Calculated properties

compound & space group & case & functional & result & expt. \\
\hline
LaWBO6 & P21 & - & r²SCAN & incompressibility 113 GPa & - \\
VWB₂ & Amm2, No. 38 & - & r²SCAN & root mean square Fermi velocity 5.32 10⁵ m/s; plasma frequency ωp along a 5.94 eV; plasma frequency along the b axis 4.93 eV; c-axis plasma frequency 6.20 eV & - \\
InGa2AlO6 & C2/c & - & GGA-PBEsol & ΔEf -2.1 eV/atom & - \\
V₄AlC₃ MAX phase & P6₃/mmc, No. 194 & - & r²SCAN & phonon-limited resistivity at room temperature along the most conductive direction (r2SCAN, with any spin-orbit correction) 28.11 μΩ-cm & - \\
Ni₂₄Pt₅ & I-43m, No. 217 & - & phonons alone in PBEsol, with the spins held in order, at 300 K & phonon-limited electron mean free path at room temperature 27.5 nm; resistivity due to electron-phonon scattering at room temperature 12.71 μΩ-cm & - \\
LaWN3 & R3c & - & HSE & calculated Eg 2.0 eV & band gap 1.2 eV (powder) \\
Ga₂As₂Te₅ & P-3m1, No. 164 & - & r2SCAN+rVV10 & theoretical density 6.37 g/cm3; energy relative to competing phases 131 meV per atom; atomisation energy per atom 2.82 eV/atom; D(EF) 0.53 per eV per atom & - \\
YB & R-3m, No. 166 & - & r2SCAN+rVV10 & signed spin polarisation of the current (majority +, minority −) 0.00 %; root mean square Fermi velocity 3.48 10⁵ m/s; smallest principal plasma frequency 3.30 eV; ρ × λ 11.8 10⁻¹⁶ Ω m²; product of bulk resistivity and mean free path along the most favourable axis 9.9 10⁻¹⁶ Ω m²; product of bulk resistivity and mean free path along the least favourable axis 19.0 10⁻¹⁶ Ω m² & - \\
CsNdMnS₃ (010) surface & Cmcm, No. 63 & - & r2SCAN+rVV10 & surface energy γ 0.4 J m⁻² & - \\
antiperovskite Sr₃SbN & Pm-3m, No. 221 & gap: G0W0, wavelength: 193, thickness: 500 & r2SCAN with independent particles and G0W0's gap & polarization-dependent absorption edge shift 0.00 eV; optical absorption coefficient α at 193 nm 149.19 per μm; photovoltaic efficiency limit for an absorber thickness of 500 nm 27.6 %; electronic contribution to the relative permittivity at the independent-particle level 7.29 & - \\
In₂Ti₂O₇ & Fd-3m, No. 227 & - & HSE & volume per atom 11 Å³/atom & - \\
CuHg2AlTe4 & I-4 & temperature: 300, bands: hse06, carriers: holes, doping: 19 & AMSET without the carriers' screening of phonons (r2SCAN's bands fitted to HSE06's, with spin-orbit coupling) & μp at room temperature from AMSET 68 cm²/(V s); hole drift mobility along the second-best axis at room temperature from AMSET 64 cm²/(V s); Fröhlich scattering fraction for holes in the impurity-free crystal at room temperature 96 %; 1/τ_POP (holes, pure crystal, 300 K) 54.8 per ps; AMSET carrier mobility at a p-type doping level of 10¹⁹ cm⁻³ and T = 300 K 57 cm²/(V s); AMSET electrical conductivity at room temperature for a hole concentration of 10¹⁹ cm⁻³ 91 S/cm & - \\
Y₄Mg₃Ir₂ (20-1) surface & P2/m, No. 10 & - & DFT-LDA & surface energy γ 0.9 J m⁻² & - \\
Sc2GeO5 & C2/c & - & r²SCAN & Λ at κ_cum/κL = 0.5 (r2SCAN phonon BTE, 300 K) 82.1 nm; 4ph scattering rate Γ_4ph normalised by the total rate for heat-carrying modes at room temperature (BTE with r2SCAN force constants) 3.1 % & - \\
BaSn2S3 & P21/m & - & derived from AMSET without the carriers' screening of phonons (r2SCAN's bands fitted to HSE06's, with spin-orbit coupling), and from the phonons' Boltzmann equation (r2SCAN+rVV10) & p-type zT_max at 900 K with κ_lat extrapolated from 300 K 0.377 & - \\
magnesium telluride & F-43m, No. 216 & - & a thermal average over PBEsol's bands (fitted to HSE06's, with spin-orbit coupling) & valence-band conductivity effective mass based on HSE06 bands 0.941 m_e & - \\
Nb₄GaC₂ (20-21) surface & P6₃/mmc, No. 194 & - & r²SCAN & surface energy γ 2.4 J m⁻² & - \\
LaLuAl₄ & R-3m, No. 166 & - & r2SCAN+rVV10 & theoretical density 5.69 g/cm3; energy relative to competing phases 15 meV per atom; atomisation energy per atom 4.50 eV/atom; D(EF) 0.55 per eV per atom & - \\
Ti₂InC MAX phase & - & - & r2SCAN with the coupling to phonons & electronic heat capacity coefficient γel (r2SCAN functional) 2.97 mJ/(mol K²) & - \\
ZnAlAsSe & R3m, No. 160 & - & r2SCAN+rVV10 & lattice contribution to the thermal conductivity along a at room temperature (Boltzmann transport, r2SCAN functional) 20.42 W/(m K); b-axis κl at room temperature obtained by solving the BTE with the r²SCAN functional 20.42 W/(m K); r2SCAN BTE lattice thermal conductivity along c at room temperature 16.88 W/(m K); Λ at κ_cum/κL = 0.5 (r2SCAN phonon BTE, 300 K) 91.7 nm; average lattice thermal conductivity κL at room temperature without isotope scattering (Boltzmann transport equation, r2SCAN) 20.15 W/(m K); 4ph scattering rate Γ_4ph normalised by the total rate for heat-carrying modes at room temperature (BTE with r2SCAN force constants) 12.6 % & - \\
Li₂BaPt & Pmmn, No. 59 & - & r2SCAN, from the Fermi surface & average plasma frequency 2.26 eV & - \\
silicon monoselenide & Pnma, No. 62 & - & r2SCAN+rVV10 & theoretical density 3.63 g/cm3; energy relative to competing phases 48 meV per atom; atomisation energy per atom 4.09 eV/atom & - \\
ZrTa2C2 & R-3m & (01-15) surface & r²SCAN & work function φ 4.1 eV & - \\
Hf2V2C3 & C2/m & (201) surface & r²SCAN & surface energy γ 2.5 J m⁻² & - \\